First-principles data

Q: What does HSE give for strontium hydride fluoride (SrHF) (space group #129)?
A: The calculated direct band gap is 3.992 eV.

Task: estimate the B1WC result for Zn4HgCdS6 (space group #156).
Answer: calculated direct band gap 1.725 eV

Task: estimate the HSE06+D3(BJ) result for C8H6N2O2Se4 (space group #2).
Answer: calculated direct band gap 1.353 eV and directionally averaged hole effective mass (harmonic mean) 0.526 mₑ

Q: What does HSE06+D3 give for ZnBiPTe (space group #166) (+1% isotropic strain within the (0001) plane)?
A: The calculated direct band gap is 0.937 eV.

Task: estimate the DD-r2SCANH result for Mn2HfBa3O9 (space group #164) (+4.5% [0001]/[11-20] shear strain).
Answer: calculated direct band gap 2.511 eV and maximum local spin moment 2.889 μ_B

Q: What does PBEsol+D3 give for CdRb2GeSe4 (space group #82)?
A: The calculated direct band gap is 1.401 eV.

Task: estimate the BEEF-vdW result for BaLaCuS2Se (space group Cmcm).
Answer: calculated direct band gap 1.624 eV

When PbSnO3 (Fd-3m) is measured, the band gap is 2.8 eV (powder, UV-vis diffuse reflectance).
Task: estimate the LC-ωPBE result for PbSnO3 (space group P4/mbm).
Answer: calculated direct band gap 8.653 eV

Q: What does HSE06+D3(BJ) give for C12H12S4 (space group P21/c) (at 2 GPa)?
A: The calculated direct band gap is 2.144 eV.

In the lab, SrO (Fm-3m) shows a smallest direct gap of 5.79 eV (NaCl type, single crystal, 2 K, direct gap at X point).
Q: What does GGA-PBEsol give for rock-salt SrO (space group Fm-3m)?
A: The calculated direct band gap is 3.274 eV.

Task: estimate the DSH result for C6H4Br2O2Te (space group Pc).
Answer: calculated direct band gap 4.560 eV

Q: What does HSE give for Li5HCl4 (space group I4/mmm) (+1% uniaxial strain along [110])?
A: The calculated direct band gap is 5.850 eV, the energy relative to the unstrained structure is 0.159 meV per atom and the uniaxial stress (tension positive) is 0.410 GPa.